## niccolite (NiAs), P = 15 GPa
PET-MAD-S 1.6 (machine-learned potential) results
remark: without LO-TO splitting
highest Γ-point phonon frequency: 357 1/cm

## PtTe (P-6m2)
DFT-PBEsol results
remark: without LO-TO splitting
highest Γ-point phonon frequency: 68 1/cm
measured: PtTe (R-3m): highest zone-centre phonon = 185.1 cm⁻¹ (film, Raman)